DFT results

PBEsol gives ZnMn (Pm3̄m) a lattice constant a of 2.941 Å, a density of 7.852 g/cm³, a mean distance to the nearest neighbour of 2.547 Å and a shortest distance between two atoms of 2.547 Å. Measurements on it find a = 3.07 Å (diffraction).
PBE gives a V_{Si}⁰ center (site 1 of 6) in Si₂CGe (Cm) (36-atom cell, from the pure elements) (remark: doubtful: it includes the strain energy of another functional's geometry) a formation energy of -0.35 eV.
PBEsol gives a (110) slab of β-ThCl₄ (9.0 Å film) a surface energy of 0.29 J/m2.
PBE gives a (112̄0) slab of ZnHgS₂ (P3m1) (3.9 Å film) an ionization energy of 6.03 eV.